How well do first-principles methods describe double perovskite Ba2CaReO6 (Fm-3m)?

Volume. In the lab it is 14.66 Å³/atom (diffraction). Calculations give 14.68 Å³/atom with r²SCAN and 14.98 Å³/atom with GGA-PBE.

Lattice constant a. In the lab it is 8.371 Å (diffraction). Calculations give 8.368 Å with r²SCAN.